Calculated properties

PBEsol predicts that substitutional carbon on the phosphorus site (C(P)) (4-fold site) in Zn4RbP3 (R-3m) (1 in 12) has a calculated widest DOS gap near the Fermi level EF of 0.296 eV and a calculated energy gap between occupied and unoccupied states of 0.000 eV.
HSE06 predicts that LaFe3B4O12 (R32) (remark: not the ground state) has a calculated widest DOS gap near the Fermi level EF of 3.558 eV, a calculated energy gap between occupied and unoccupied states of 3.558 eV and a maximum local spin moment of 4.208 μ_B.
HLE16 gives WSrO4 (C2/c) a calculated widest DOS gap near the Fermi level EF of 4.302 eV and a calculated energy gap between occupied and unoccupied states of 4.302 eV.
HSE06 predicts that PdRbCsSe2 (Imm2) has a calculated widest DOS gap near the Fermi level EF of 1.808 eV and a calculated energy gap between occupied and unoccupied states of 1.808 eV.
r²SCAN predicts that substitutional rhenium on the copper site (Re(Cu)) in Cu2BaO2 (I41/amd) (25% Re) has a calculated widest DOS gap near the Fermi level EF of 0.683 eV and a calculated energy gap between occupied and unoccupied states of 0.683 eV.
HSE06 predicts that Al2ScN3 (Cm) has a calculated widest DOS gap near the Fermi level EF of 4.762 eV and a calculated energy gap between occupied and unoccupied states of 4.762 eV.
r2SCAN+D3(BJ) gives a neutral vacancy on the sulfur sublattice (V(S)) (site 5 of 5) in Sn2Hf2S5Se3 (P3m1) (48-atom cell) (remark: doubtful: the moment doesn't fit the electron count, so bands are partly filled on this k-mesh) a calculated widest DOS gap near the Fermi level EF of 0.225 eV and a calculated energy gap between occupied and unoccupied states of 0.000 eV.
r²SCAN gives a neutral vacancy on the oxygen sublattice (V(O)) (6-fold site) in murdochite-type MnMg6O8 (30-atom cell) a calculated widest DOS gap near the Fermi level EF of 1.968 eV and a calculated energy gap between occupied and unoccupied states of 0.192 eV.
mTASK predicts that GaIn7Se5S3 (P3m1) has a calculated widest DOS gap near the Fermi level EF of 1.538 eV and a calculated energy gap between occupied and unoccupied states of 1.538 eV.
HSE06 predicts that substitutional niobium on the mercury site (Nb(Hg)) in β-HgS (F-43m) (1 in 16) (remark: doubtful: the moment doesn't fit the electron count, so bands are partly filled on this k-mesh) has a calculated widest DOS gap near the Fermi level EF of 0.532 eV, a calculated energy gap between occupied and unoccupied states of 0.000 eV, a total spin magnetic moment of the cell of 2.75 μ_B and a maximum local spin moment of 1.382 μ_B. As measured, HgS (F-43m) has an optical gap of 0.54 eV (film, absorption edge from transmission and reflection).
HSE06 gives Pd substituting for Li (3-fold site) in Li2O (Pnma) (6.25% Pd) (remark: doubtful) a calculated widest DOS gap near the Fermi level EF of 2.834 eV. Experimentally, undoped Li2O (Fm-3m) has an optical gap of 6.6 eV (optical absorption).
HSE06 gives Ir substituting for Ni in BaNiO2 (Cmcm) (25% Ir) (remark: doubtful) a calculated widest DOS gap near the Fermi level EF of 1.236 eV.
HSE06 predicts that substitutional mercury on the aluminum site (Hg(Al)) (site 1 of 2) in Al2Ga3BAs6 (P1) (1 in 4) has a calculated widest DOS gap near the Fermi level EF of 0.558 eV and a calculated energy gap between occupied and unoccupied states of 0.000 eV.
r2SCAN+rVV10 predicts that substitutional lead on the aluminum site (Pb(Al)) in AlInY2N4 (Pm) (1 in 4) has a calculated widest DOS gap near the Fermi level EF of 0.673 eV and a calculated energy gap between occupied and unoccupied states of 0.000 eV.
r²SCAN predicts that Pb8SSe6Te (Cmmm) has a calculated widest DOS gap near the Fermi level EF of 0.620 eV and a calculated energy gap between occupied and unoccupied states of 0.620 eV.
r2SCAN+D3(BJ) predicts that neutral antisite Rb on the K sublattice in cubic RbK2Bi (No. 225) (32 atoms per supercell) has a calculated widest DOS gap near the Fermi level EF of 0.902 eV and a calculated energy gap between occupied and unoccupied states of 0.902 eV.